Simulation summary

DFT-r2SCAN gives Y<sub>2</sub>MnFeO<sub>6</sub> in P-6m2 (at a pressure of 8 GPa) (remark: not the ground state) a computed electronic band gap of 0.0 eV.
DFT-PBEsol gives ordered Ga<sub>0.2</sub>Al<sub>0.8</sub>Sb in Imm2 a computed electronic band gap of 0.9 eV. As measured, Ga0.2Al0.8Sb (alloy, F-43m) has a band gap of 1.49 eV (300 K, cast ingot, p-type 8.6e17 to 2.8e18 cm-3, optical).
HSE06@PBE predicts that Lu<sub>2</sub>CdSe<sub>4</sub> in Fd-3m has a computed electronic band gap of 1.5 eV.
PBE+D3(BJ) gives ordered Si<sub>0.5</sub>Ge<sub>0.5</sub>NF in Cmmm a computed electronic band gap of 1.3 eV.
DFT-PBEsol gives ordered Si<sub>0.5</sub>Ge<sub>0.25</sub>Sn<sub>0.25</sub> in Pmm2 ((001)-plane biaxial strain: -2.4%, cell clamped out of plane) a computed electronic band gap of 0.0 eV.
optB88-vdW predicts that TiTaWN3 in Pm has a computed electronic band gap of 0.0 eV.
DFT-PBEsol predicts that IrPd<sub>3</sub>Si<sub>4</sub> in Pm has a computed electronic band gap of 0.0 eV.
TPSS gives MoNi3Ge2Si2 in Pm a computed electronic band gap of 0.0 eV.
DFT-PBEsol predicts that KBSi<sub>2</sub>O<sub>6</sub> in P2<sub>1</sub>2<sub>1</sub>2<sub>1</sub> (ε_[001] = -3%, uniaxial) has a computed electronic band gap of 5.5 eV.
WC predicts that W<sub>3</sub>Ag in P2/m (at a pressure of 5 GPa) has a computed electronic band gap of 0.0 eV.
DFT-r2SCAN predicts that TlTaS<sub>3</sub> in Pnma (ε_[100] = +2.25%, uniaxial) has a computed electronic band gap of 0.8 eV. Experimentally, unstrained TlTaS3 (Pnma) has an optical gap of 0.78 eV (at an unstated temperature).
DFT-r2SCAN predicts that MoSeTe in Amm2 has a computed electronic band gap of 0.6 eV.